A sheet of HfPtSe4 was studied in PBEsol, where its ionization energy equals 5.1 eV.
Within PBE0@PBE, α-Si3N4 [P31c] (+1.6% biaxial strain in the (0001) plane) is found to have a computed Eg^dir of 6.603 eV. In the lab, unstrained Si3N4 (P31c) shows an optical gap of 5.6 eV (powder, diffuse reflectance edge).
Ba2ZrSnO6 [P4/mmm] was studied in HSE06@PBE, where its computed bandgap equals 3.5 eV. Experimentally, BaZr0.5Sn0.5O3 (alloy, Pm-3m) has a band gap of 4.2 eV (UV-vis diffuse reflectance at room temperature).
InGaO3 [R-3] was studied in PBEsol, where its computed bandgap equals 1.7 eV. As measured, InGaO3 (β-Ga2O3 type, C2/m) has a band gap of 3.3 eV (approximate).
Sc3AlN4 [P-43m] (+1.5% strain along the [110] axis, no transverse cell relaxation) was studied in r²SCAN, where its lowest ω_opt(Γ) (< 0 if imaginary) equals 228.3 cm^-1.
Ga3Al5As8 [P3m1] (P3m1 order with 12% unlike pairs) was studied in r²SCAN, where its ρ_calc equals 4.289 g/cm³, its mean nearest-neighbour (NN) spacing equals 2.454 Å, its cell length a equals 4.001 Å and its unit cell dimension c equals 26.34 Å.
Within r²SCAN, cubic perovskite BaMoO3 [Pm-3m] (+3% biaxial strain in the (110) plane) is found to have an electronic density of states near the Fermi level (within about 0.2 eV) of 0.407 states/eV per atom, an E(ε) − E(0) of 21.35 meV per atom and a mean in-plane stress (negative in compression) of 8.820 GPa.
Within HSE06, a sheet of CoNiO4 is found to have a largest local spin magnetic moment μ_spin of 1.014 μB.